Benchmark for CeFe9Si4 (I4/mcm)

Net moment
- calculated, DFT (r2SCAN): 1.441 μB/atom
- measured: 0.4071 μB (saturation moment per atom, tetragonal, ordered NaZn13-derived, 10 K, SQUID magnetometry at 7 T)
- measured: 0.407 μB/atom (with an Fe₃Si impurity's share subtracted, at 10 K, by magnetometry in 7 T)

Band gap
- calculated, DFT (r2SCAN): 0.00 eV
- measured: 0 eV (metallic, no gap)